Simulation summary

* B1 GaN: DFT (PBEsol) a 4.223 angstrom, mass per unit volume 7.386 g/cc, mean nearest-neighbor separation 2.111 angstrom, shortest interatomic contact 2.111 angstrom; vs observed: GaN (P63mc): density 6.1 g/cm³ (298 K)
* Hf1 S4 Sn1 (P3m1), Zr-on-Hf substitution, 1 out of 4: r2SCAN+D3(BJ) a 3.646 angstrom, c-axis lattice parameter 11.88 angstrom, average of the 6 shortest interatomic distances from the doping site 2.562 angstrom, volumetric strain based on volume per atom 0.254 %
* Li4H3ZnN3 (Imm2): DFT (PBE) a 3.629 angstrom, b-axis length 10.56 angstrom, c-axis lattice parameter 4.745 angstrom
* As1 B1 In1 N1 (P3m1): DFT (PBEsol) a 3.434 angstrom, c-axis lattice parameter 5.794 angstrom
* Mo1 Te4 W1 (P2_1/m): PBE+D3(BJ) a 6.297 angstrom, b-axis length 3.474 angstrom, c-axis lattice parameter 13.35 angstrom, conventional unit cell angle β 94.07 degrees
* geikielite (MgTiO3): DFT (PBEsol) a 5.052 angstrom, c-axis lattice parameter 13.87 angstrom, mass per unit volume 3.906 g/cc, mean nearest-neighbor separation 1.900 angstrom, shortest interatomic contact 1.863 angstrom; vs observed: a = 5.054, c = 13.898 Å (ilmenite, ceramic, hexagonal setting, X-ray diffraction), density 3.896 g/cm³ (geikielite, ilmenite type, 299 K, X-ray diffraction)
* ilmenite-type MnSnO3: DFT (r2SCAN) a 5.362 angstrom, c-axis lattice parameter 14.49 angstrom; vs observed: a = 5.359, c = 14.505 Å (diffraction)
* delafossite CuInO2 (R-3m): DFT (PBEsol) a 3.309 angstrom, c-axis lattice parameter 17.26 angstrom, mass per unit volume 6.404 g/cc, mean nearest-neighbor separation 1.910 angstrom, average distance between In and its 6 nearest neighbours 2.183 angstrom; vs observed: a = 3.292, c = 17.388 Å (diffraction)
* C1 N1 Ti2 (Imm2), O-on-N substitution, with 25% oxygen: DFT (PBE) a 2.961 angstrom, b-axis length 5.434 angstrom, c-axis lattice parameter 5.137 angstrom, average of the 6 shortest interatomic distances from the doping site 2.231 angstrom, volumetric strain based on volume per atom 0.112 %
* Al2 Cu3 Pt5 (C2/m), Zn-on-Pt substitution (next to 2 Al, 4 Cu and 6 Pt), with 6.67% zinc: DFT (PBEsol) a 4.819 angstrom, b-axis length 13.82 angstrom, c-axis lattice parameter 4.463 angstrom, average of the 12 shortest interatomic distances from the doping site 2.670 angstrom, volumetric strain based on volume per atom -0.265 %
* Be1 Cu1 Ir1 Li1 (F-43m), Ni-on-Ir substitution, with 12.5% nickel: DFT (PBEsol) a 5.508 angstrom, average of the 8 shortest interatomic distances from the doping site 2.370 angstrom, volumetric strain based on volume per atom -0.603 %
* 3R-Nb2CS2, Cl-on-S substitution, 1 out of 14: r2SCAN+D3(BJ) a 3.284 angstrom, c-axis lattice parameter 25.48 angstrom, average of the 3 shortest interatomic distances from the doping site 2.604 angstrom, volumetric strain based on volume per atom 0.491 %
* Nb1 Ta1 Te8 (P422): DFT (PBEsol) a 6.507 angstrom, c-axis lattice parameter 6.800 angstrom, mass per unit volume 7.466 g/cc, mean nearest-neighbor separation 2.870 angstrom, average distance between Te and its 5 nearest neighbours 3.048 angstrom
* TaNbO5 (P2/m): DFT (r2SCAN) a 3.835 angstrom, b-axis length 7.715 angstrom, c-axis lattice parameter 6.795 angstrom
* Hf1 O4 Ti1 (I-4m2), Pd-on-Ti substitution, 1 out of 5: DFT (PBEsol) a 3.897 angstrom, c-axis lattice parameter 10.02 angstrom, average of the 6 shortest interatomic distances from the doping site 2.008 angstrom, volumetric strain based on volume per atom 0.518 %
* Co2 Fe3 Pt1 (P4/mmm): DFT (PBE) a 2.763 angstrom, c-axis lattice parameter 9.678 angstrom, mass per unit volume 10.80 g/cc, mean nearest-neighbor separation 2.493 angstrom, shortest interatomic contact 2.431 angstrom
* Pd1 Si1 (P2_13): DFT (PBE) a 4.887 angstrom, mass per unit volume 7.656 g/cc, mean nearest-neighbor separation 2.584 angstrom, shortest interatomic contact 2.584 angstrom; vs observed: Pd1 Si1 (MnP type, Pnma): density 7.62 g/cm³ (X-ray density)
* Ga1 In1 Se1 Te1 (P-6m2), Ge-on-Ga substitution, biaxially strained by -0.5% in the ordered crystal's own (0001) plane, 1 out of 8: PBE+D3(BJ) a 4.024 angstrom, c-axis lattice parameter 16.76 angstrom, average of the 4 shortest interatomic distances from the doping site 2.595 angstrom, volumetric strain based on volume per atom 0.114 %
* Ge15 S1 Si16 (R3m): DFT (PBEsol) a 7.876 angstrom, c-axis lattice parameter 38.23 angstrom
* GaAlAsSb (R3m), Te substituting for As, 1 in 7: DFT (PBEsol) a 4.205 angstrom, c-axis lattice parameter 20.67 angstrom, average of the 4 shortest interatomic distances from the doping site 2.755 angstrom, volumetric strain based on volume per atom 2.406 %
* sphalerite (ZnS): DFT (PBE) a 5.447 angstrom; vs observed: a = 5.41 Å (cubic, 300 K)
* hcp Au, substitutional In, 1 out of 36: DFT (PBE) a 2.909 angstrom, c-axis lattice parameter 4.929 angstrom, average of the 12 shortest interatomic distances from the doping site 2.957 angstrom, volumetric strain based on volume per atom 0.516 %
* gamma-GaSe (R3m): PBE+D3(BJ) a 3.781 angstrom, c-axis lattice parameter 23.81 angstrom; vs observed: a = 3.747, c = 23.91 Å (γ)
* Si1 Sn1 (Imm2): DFT (LDA) a 4.163 angstrom, b-axis length 4.214 angstrom, c-axis lattice parameter 17.85 angstrom, mass per unit volume 4.670 g/cc, mean nearest-neighbor separation 2.516 angstrom, d_min (non-H atoms only) 2.416 angstrom
* fluorite-type CoSi2: DFT (LDA) a 5.274 angstrom; vs observed: a = 5.356 Å (CaF2 structure, 298 K)
* W2NbS4Se2 (Cm), Cl substituting for S (site 3 of 4), 8.33% Cl: PBE+D3(BJ) a 12.33 angstrom, b-axis length 3.256 angstrom, c-axis lattice parameter 9.611 angstrom, average of the 3 shortest interatomic distances from the doping site 2.500 angstrom, volumetric strain based on volume per atom 0.366 %
* B1 F4 In1 (Pnma): DFT (PBE) a 9.262 angstrom, b-axis length 5.794 angstrom, c-axis lattice parameter 7.482 angstrom; vs observed: a = 9.173, b = 5.727, c = 7.349 Å (diffraction, on the paper's own axes)
* 3C-SiC, N-on-C substitution, 1 out of 27: DFT (PBEsol) a 4.351 angstrom, average of the 4 shortest interatomic distances from the doping site 1.912 angstrom, volumetric strain based on volume per atom -0.526 %
* I1 P1 Zn2 (P3m1): DFT (r2SCAN) a 4.053 angstrom, c-axis lattice parameter 7.357 angstrom, mass per unit volume 4.581 g/cc, mean nearest-neighbor separation 2.406 angstrom, average distance between I and its 3 nearest neighbours 2.778 angstrom
* M-type LuTaO4 (C2/c), Nb substituting for Ta, 1 in 4: DFT (PBEsol) a 6.893 angstrom, b-axis length 10.79 angstrom, c-axis lattice parameter 5.019 angstrom, average of the 4 shortest interatomic distances from the doping site 1.898 angstrom, volumetric strain based on volume per atom -0.070 %
* Ge2 S1 Se1 (Cm): DFT (PBEsol) a 6.794 angstrom, b-axis length 3.840 angstrom, c-axis lattice parameter 6.638 angstrom
* C2 Ge2 Si3 Sn1 (R3m): DFT (PBEsol) a 3.602 angstrom, c-axis lattice parameter 35.99 angstrom